We ran rev-vdW-DF2 on orthorhombic TaNbBi2 (space group Pmm2) (+1% biaxial strain in the (010) plane) and found that its average volume per atom is 24 Å^3/atom.

We ran r²SCAN-L on chalcopyrite MgGeAs2 and found that its average volume per atom is 25 Å^3/atom.

We ran r²SCAN+rVV10 on InGaAl3As5 (space group R3m) and found that its average volume per atom is 24 Å^3/atom.

When Ca2PH (space group P-3m1) is calculated with DFT-HSE06, the average volume per atom is 24 Å^3/atom.

When Mg2Ta2O7 (space group C2/m) is calculated with DFT-HSE06, the average volume per atom is 14 Å^3/atom.

When rhombohedral BaIn2PbO6 (space group R-3) is calculated with HISS, the average volume per atom is 17 Å^3/atom.

When orthorhombic Ti2Rh4SiGe (space group Cmmm) (+0.75% biaxial strain in the (001) plane) is calculated with HISS, the average volume per atom is 14 Å^3/atom.

We ran HSE06+D3(BJ) on TiMoReS6 (space group Cm) (at 1.5 GPa) and found that its average volume per atom is 16 Å^3/atom.

When GaAl4Sb5 (space group Imm2) is calculated with DFT-r2SCAN, the average volume per atom is 29 Å^3/atom.

We ran DFT-HSE06 on tetragonal CaCdO2 (space group P4/mmm) and found that its average volume per atom is 13 Å^3/atom.

We ran PBEsol+D3(BJ) on tetragonal NaAg4Br5 (space group I4/mmm) and found that its average volume per atom is 22 Å^3/atom.

We ran HISS on cubic YZrZn2 (space group Fm-3m) and found that its average volume per atom is 21 Å^3/atom.

We ran optPBE-vdW on tetragonal B2NAs (space group P-4m2) (+1.6% uniaxial strain along [001]) and found that its average volume per atom is 10 Å^3/atom.

We ran DFT (LDA) on Ba2GaSbO6 (space group Fm-3m) and found that its average volume per atom is 13 Å^3/atom.

When CdScAu2Si2 (space group P-6m2) is calculated with DFT (LDA), the average volume per atom is 17 Å^3/atom.

We ran DFT-PBEsol on monoclinic Zn2SnSiN4 (space group Pm) and found that its average volume per atom is 12 Å^3/atom.

We ran PET-OMAD-S (machine-learned potential) on tetragonal NaCdP (space group P4/nmm) and found that its average volume per atom is 22 Å^3/atom.

When perovskite KZnF3 is calculated with TPSS, the average volume per atom is 14 Å^3/atom. As measured, it has a volume of 13.29 Å³/atom (diffraction).

We ran DFT-HSE06 on monoclinic Ba4Zn2AsP3 (space group Cm) and found that its average volume per atom is 29 Å^3/atom.

We ran r²SCAN+D3(BJ) on Mg2PN3 (space group Cmc21) and found that its average volume per atom is 11 Å^3/atom. Experiment gives Mg2PN3 (Cmc21) a volume of 10.87 Å³/atom (diffraction).

When orthorhombic B2NP (space group Pmc21) (+1.2% biaxial strain in the (001) plane) is calculated with rSCAN, the average volume per atom is 9 Å^3/atom.

When monoclinic Ta2Li (space group P21/m) is calculated with DFT-PBEsol, the average volume per atom is 17 Å^3/atom.

We ran DFT-r2SCAN on Sr3La4O9 (space group R3) and found that its average volume per atom is 19 Å^3/atom.

When rhombohedral MgCaO2 (space group R3m) (at 4 GPa) is calculated with r²SCAN-L, the average volume per atom is 14 Å^3/atom.

We ran DFT-PBEsol on monoclinic SrCaIn2Sn8 (space group C2/m) and found that its average volume per atom is 28 Å^3/atom.

When tetragonal BaZrN2 (space group P4/nmm) (at 16 GPa) is calculated with PET-OMat-S (machine-learned potential), the average volume per atom is 16 Å^3/atom.

We ran TM on rhombohedral IrPt (space group R-3m) and found that its average volume per atom is 15 Å^3/atom.

When rhombohedral Ti3S3Se2Te (space group R3) (+2.4% uniaxial strain along [0001]) is calculated with r²SCAN+D3(BJ), the average volume per atom is 22 Å^3/atom.

When trigonal ZrPtSSe3 (space group P3m1) (+0.75% biaxial strain in the (0001) plane) is calculated with r²SCAN+D3(BJ), the average volume per atom is 23 Å^3/atom.

When L12 TiAl3 (space group Pm-3m) (-0.5% uniaxial strain along [110]) is calculated with DFT-HSE06, the average volume per atom is 15 Å^3/atom.

We ran DFT-r2SCAN on Pb3SnTe4 (space group Cmmm) and found that its average volume per atom is 34 Å^3/atom.

When hexagonal ZrSiC2 (space group P63mc) is calculated with vdW-DF2, the average volume per atom is 14 Å^3/atom.